First-principles data

r²SCAN+rVV10 gives Si2 Te1 (Cmcm) a bulk elastic modulus of 38 GPa. r²SCAN predicts that Ga1 In1 O4 Zn1 (C2/m) has an E_form of -1.89 eV per atom. r²SCAN gives cubic perovskite YRh3B a volume of 14.6 Å3/atom. In experiments on it, the volume is 14.44 Å³/atom (diffraction). r²SCAN predicts that a dilute N dopant in C2 Ta2 V1 (R-3m) has a heat of solution of nitrogen on the carbon sublattice of -1.64 eV, an E_sol(N_C) at the solubility limit of 0.58 eV and a N_C defect relaxation volume ΔV_rel of -0.7 Å3. r²SCAN+rVV10 predicts that TiZnGa2 (P4/mmm) has a D_calc of 7.14 g/cm^3, a cohesion energy of 3.60 eV per atom and a Fermi-level density of states of 0.258 per eV per atom. BEEF-vdW gives Nb4O5 (P42/nmc) a magnetization M of 0.00 Bohr magnetons per atom. r²SCAN gives a neutral N vacancy in Hf1 N1 Zr1 (P3m1) a vacancy-induced Δμ_tot of 0.00 μ_B. r²SCAN gives the (001) surface of Ca3GaAs3 (Pnma) a surface energy γ of 0.61 J/m2. r²SCAN+U predicts that CrTi2O5 (Cmcm) has a ΔG(*OH) of 0.21 eV, an overpotential for the oxygen evolution reaction (OER) of 0.87 V, a reaction Gibbs energy ΔG of the OH-to-O step of 1.08 eV and an absolute deviation of the OH* → O* reaction free energy from 1.6 eV of 0.52 eV. r²SCAN predicts that LiSrP (P63/mmc) has a high-frequency dielectric constant ε_∞ (r2SCAN) of 6.96. r²SCAN predicts that Ir5 Nb3 (Cmmm) has an E_form of -0.58 eV per atom. r²SCAN predicts that the (100) surface plane of Pt1 Si1 Sr1 (P2_13) has a work function of 3.30 eV. r²SCAN predicts that fluorite-type PtSn2 (Fm-3m) has a volume of 22.7 Å3/atom. Measurements on it find a volume of 22.25 Å³/atom (diffraction). r²SCAN gives the (11-22) surface plane of Ba1 Ga2 Pd3 (P6/mmm) a surface energy γ of 1.08 J/m2. r²SCAN predicts that Co1 Cu2 O2 S2 Sr2 (I4/mmm) has an E_form of -1.56 eV per atom. r²SCAN+rVV10 gives Cd4ZnTe5 (I-4m2) a magnetization M of 0.00 Bohr magnetons per atom. PBEsol gives the (111) surface plane of La3 Mg1 N1 (Pm-3m) a surface energy γ of 0.93 J/m2. r²SCAN gives LaNi4Sb3O12 (P1) a maximum on-site magnetic moment of 1.61 μ_B, a magnetization of 0.00 T and an energy of the lowest non-ferromagnetic order relative to the ferromagnetic state of -59 meV per magnetic atom. r²SCAN gives Ga2 Mg1 N4 Si1 (I-42m) a wavenumber of the strongest IR band of 621 cm^-1, a band strength A of the most intense infrared absorption of 2469 km/mol per formula unit, a total integrated infrared absorption intensity per unit volume of 88.94 km/mol per Å³, a ratio of strongest-line to total infrared intensity (I_max/I_tot) of 32 % and a highest Γ-point phonon frequency without LO–TO splitting of 808 cm^-1. r²SCAN+rVV10 gives Co6 Dy3 Sn5 (Immm) (remark: 4f moments left out) a maximum on-site magnetic moment of 1.88 μ_B, a magnetization of 0.00 T, a magnitude of the spin polarisation of the Fermi-level density of states of 0.00 % and an energy of the lowest non-ferromagnetic order relative to the ferromagnetic state of -44 meV per magnetic atom. r²SCAN+D4 gives Ag1 Bi1 O2 (P2_1/m) a lowest optical phonon frequency at Γ of 59 cm^-1, an ω_max(Γ) with LO–TO splitting of 633 cm^-1 and a cross-plane static permittivity ε_s of 19.65. HSE06 gives S1 Te1 Zr1 (P3m1) a calculated smallest direct gap of 0.85 eV and a calculated E_g^SOC of 0.00 eV. r²SCAN+rVV10 gives Bi3 Sb1 (R-3m) a shear modulus G of 18 GPa and a modulus of elasticity in tension of 45 GPa. r²SCAN predicts that the (310) surface plane of Ba2 Cd2 Cu2 S5 (C2/m) has a surface energy γ of 0.46 J/m2.